MgTi3Ru4 (space group R-3m) / rMS-RPBEl / mean density of states in a window of roughly ±0.2 eV centred on EF: 0.677 states/eV per atom
Fe-Pt compound FePt₃ (space group I4/mmm, no. 139), +1.5% equibiaxial strain in (001) / GGA-PBEsol / mean density of states in a window of roughly ±0.2 eV centred on EF: 1.089 states/eV per atom / Fermi velocity averaged over the Fermi surface: 2.714 10⁵ m/s / spin polarization near EF: -3.50 % / highest spin moment of any atom: 3.095 Bohr magnetons / orbital moment m_orb of the most strongly magnetic element: 0.088 Bohr magnetons / strain energy: 5.532 meV/atom; vs experiment: unstrained FePt3 (phase not stated): ordered moment 3.3 μB (for Fe)
Ta-Ag-Au compound Ta₆AgAu (space group Pm3̄, no. 200) / GGA-PBEsol / mean density of states in a window of roughly ±0.2 eV centred on EF: 1.482 states/eV per atom
zirconium nickel silicide ZrNi₂Si₂ (space group I4/mmm, no. 139), +2% equibiaxial strain in (100) / r2SCAN+SOC / mean density of states in a window of roughly ±0.2 eV centred on EF: 0.588 states/eV per atom
Ru-Co compound Ru₇Co (space group R3̄m, no. 166) / BEEF-vdW / mean density of states in a window of roughly ±0.2 eV centred on EF: 1.595 states/eV per atom / spin polarization near EF: -11.14 % / highest spin moment of any atom: 1.619 Bohr magnetons
scandium gallium oxide Sc₃GaO (space group Pm3̄m, no. 221) / HISS / mean density of states in a window of roughly ±0.2 eV centred on EF: 0.506 states/eV per atom
Ag2IrCl6 (space group R-3) / HSE06+D3(BJ) / mean density of states in a window of roughly ±0.2 eV centred on EF: 0.581 states/eV per atom
Ta3Mo4 (space group I4/mmm) / r2SCAN meta-GGA / mean density of states in a window of roughly ±0.2 eV centred on EF: 0.533 states/eV per atom
hafnium zirconium nitride Hf₃Zr₂N₄ (space group C2/m, no. 12), at a pressure of 7.5 GPa / rev-vdW-DF2 / mean density of states in a window of roughly ±0.2 eV centred on EF: 0.357 states/eV per atom
ordered In₀.₈Al₀.₂As₀.₂Sb₀.₈ (space group R3m, no. 160) / rMS-RPBEl / mean density of states in a window of roughly ±0.2 eV centred on EF: 0.035 states/eV per atom
strontium scandium gold sulfide Sr₂ScAuS₆ (space group Fm3̄m, no. 225) / DFT-LDA / mean density of states in a window of roughly ±0.2 eV centred on EF: 0.598 states/eV per atom
V₂AlC MAX phase (space group P6₃/mmc, no. 194) / HSE06 hybrid DFT / mean density of states in a window of roughly ±0.2 eV centred on EF: 0.398 states/eV per atom
In₃Al₂N₄Sb (space group R3m, no. 160), at a pressure of 4.5 GPa / HSE06 hybrid DFT / mean density of states in a window of roughly ±0.2 eV centred on EF: 0.083 states/eV per atom
Ga₂B₃N₃P₂ (space group I4̄m2, no. 119), at a pressure of 3 GPa / HSE06 hybrid DFT (remark: doubtful) / mean density of states in a window of roughly ±0.2 eV centred on EF: 0.189 states/eV per atom
Si₂C₃ (space group Imma, no. 74) / GFN1-xTB (tight binding) (remark: doubtful: the k-mesh, or the interpolation on it, may be too coarse) / mean density of states in a window of roughly ±0.2 eV centred on EF: 0.211 states/eV per atom
BaSrCrSnO6 (space group F-43m), -1.5% biaxial strain in the (001) plane / r2SCAN meta-GGA / mean density of states in a window of roughly ±0.2 eV centred on EF: 0.154 states/eV per atom / spin polarization near EF: 100 % / highest spin moment of any atom: 1.960 Bohr magnetons / strain energy: 0.410 meV/atom / mean in-plane stress σ∥ (positive = tensile): -3.905 GPa
calcium tin telluride Ca₂SnTe₅ (space group Cm, no. 8), in the Ba₂SnTe₅ lattice / AM05 / mean density of states in a window of roughly ±0.2 eV centred on EF: 0.091 states/eV per atom
Nb₂SiC (space group P6₃/mmc, no. 194), +2% equibiaxial strain in (0001) / GGA-PBEsol / mean density of states in a window of roughly ±0.2 eV centred on EF: 0.339 states/eV per atom / strain energy: 8.644 meV/atom / mean in-plane stress σ∥ (positive = tensile): 5.128 GPa
Pt-Ni-Al compound Pt₂Ni₃Al₅ (space group C2/m, no. 12), +1.5% equibiaxial strain in (001) / MGGAC / mean density of states in a window of roughly ±0.2 eV centred on EF: 0.368 states/eV per atom
Fe-Co-Ni compound Fe₂CoNi (space group P4/mmm, no. 123) / LDA (VWN) / mean density of states in a window of roughly ±0.2 eV centred on EF: 1.218 states/eV per atom / Fermi velocity averaged over the Fermi surface: 2.302 10⁵ m/s / spin polarization near EF: -74.19 % / highest spin moment of any atom: 2.610 Bohr magnetons
U-Ni-Zn compound UNi₄Zn (space group F4̄3m, no. 216), +0.8% equibiaxial strain in (001) / LDA+SOC / mean density of states in a window of roughly ±0.2 eV centred on EF: 1.222 states/eV per atom / strain energy: 1.303 meV/atom / mean in-plane stress σ∥ (positive = tensile): 1.951 GPa
TiNi3SiGe (space group P-6m2) / DFT-LDA / mean density of states in a window of roughly ±0.2 eV centred on EF: 0.717 states/eV per atom
TiMnFe₂Ir₂Al₂ (space group P4̄m2, no. 115) / GGA-PBEsol / mean density of states in a window of roughly ±0.2 eV centred on EF: 0.572 states/eV per atom / spin polarization near EF: 83.63 % / highest spin moment of any atom: 2.888 Bohr magnetons / magnetocrystalline anisotropy energy (positive for an easy axis): 0.083 meV/atom / magnetocrystalline anisotropy energy per unit volume (positive values favor an easy axis): 1.052 MJ/m³ / orbital moment m_orb of the most strongly magnetic element: 0.072 Bohr magnetons
Rh2Cu4Al (space group C2/m) / r2SCAN meta-GGA / mean density of states in a window of roughly ±0.2 eV centred on EF: 0.379 states/eV per atom
Ti-Mo-Co compound Ti₂Mo₅Co (space group Pmmm, no. 47), [100] axis strained uniaxially by +1% / r2SCAN meta-GGA / mean density of states in a window of roughly ±0.2 eV centred on EF: 0.700 states/eV per atom / spin polarization near EF: 16.49 % / highest spin moment of any atom: 1.537 Bohr magnetons / strain energy: 1.228 meV/atom / tension-positive uniaxial stress: 2.666 GPa
MnP-type MoAs (space group Pnma, no. 62), +2% equibiaxial strain in (001) / MS1 / mean density of states in a window of roughly ±0.2 eV centred on EF: 0.544 states/eV per atom
Ca2MgAg4In3 (space group P-4m2) / PBEsol+D3(BJ) / mean density of states in a window of roughly ±0.2 eV centred on EF: 0.539 states/eV per atom
Co-Ni-Cu compound Co₂NiCu (space group P2₁/m, no. 11) / vdW-DF-cx / mean density of states in a window of roughly ±0.2 eV centred on EF: 1.043 states/eV per atom / spin polarization near EF: -67.26 % / highest spin moment of any atom: 1.553 Bohr magnetons
ZrRu3N4 (space group Cmmm) / DFT-LDA / mean density of states in a window of roughly ±0.2 eV centred on EF: 0.982 states/eV per atom
In₂B₂PAsSb₂ (space group Amm2, no. 38) / PBEsol+D3(BJ) / mean density of states in a window of roughly ±0.2 eV centred on EF: 0.446 states/eV per atom
barium manganese germanide BaMn₂Ge₂ (space group I4/mmm, no. 139) / GGA-PBEsol / mean density of states in a window of roughly ±0.2 eV centred on EF: 0.612 states/eV per atom / spin polarization near EF: -47.69 % / highest spin moment of any atom: 2.279 Bohr magnetons / magnetocrystalline anisotropy energy (positive for an easy axis): 0.321 meV/atom / magnetocrystalline anisotropy energy per unit volume (positive values favor an easy axis): 2.547 MJ/m³ / orbital moment m_orb of the most strongly magnetic element: 0.028 Bohr magnetons; vs experiment: ordered moment 3.66 μB (for Mn, 2 K, neutron powder diffraction)
Sr2InAg4Ga3 (space group P-4m2) / optB86b-vdW / mean density of states in a window of roughly ±0.2 eV centred on EF: 0.485 states/eV per atom